Formula; Symmetry; Case; experiment; Theory; Computed band gap [eV]
TaBa₂ScO₆; Amm2, no. 38; at the lattice parameters of ScPb₂TaO₆; unstrained TaBa2ScO6 (Fm-3m): band gap 4.66 eV (powder, diffuse reflectance); RS-DDH; 3.46
NaKCs₂OI₂; Immm, no. 71; -; -; LDA (VWN); 1.43
HfTa₂AsP₂; Amm2, no. 38; -; -; hybrid DFT (HSE06); 0.00
Zn₂AgAu₂Sr; C2/m, no. 12; -; -; hybrid DFT (HSE06); 0.00